Calculated properties

[rev-vdW-DF2] MoCu₂Cl₆ in No. 148, +0.75% biaxial strain in the (0001) plane: total magnetic moment per atom = 0.22 μB/atom
[rev-vdW-DF2] Co4Pd in I4/mmm: total magnetic moment per atom = 1.38 μB/atom
[DFT (PBEsol)] ThCr2Ge2 in I4/mmm: total magnetic moment per atom = 0.00 μB/atom
[DFT (PBEsol)] Au₂V in No. 63, +3.6% biaxial strain in the (010) plane, other dimensions held: total magnetic moment per atom = 0.00 μB/atom
[DFT (r2SCAN)] NiPtFe₃Mn in No. 25, at 7.5 GPa: total magnetic moment per atom = 2.24 μB/atom
[MS2] Hg₅Cu₄Mn in No. 123: total magnetic moment per atom = 0.41 μB/atom
[DFT (r2SCAN)] Ir3Co4 in R3m, +2% uniaxial strain along [1-100], other dimensions held: total magnetic moment per atom = 1.18 μB/atom
[hybrid DFT (HSE06)] GdYO4 in Cm, on the lattice of LuYO4: total magnetic moment per atom = 1.17 μB/atom
[DFT (LDA)] Cu₄Ni₃Rh in No. 139: total magnetic moment per atom = 0.14 μB/atom
[DFT (PBEsol)] NiCo₂FeMn in No. 42: total magnetic moment per atom = 1.46 μB/atom
[WC] Heusler SnCo₂Ti: total magnetic moment per atom = 0.50 μB/atom [experiment: saturation moment per atom 0.49 μB]
[hybrid DFT (HSE06)] MnMoCr₂O₈ in No. 8: total magnetic moment per atom = 0.75 μB/atom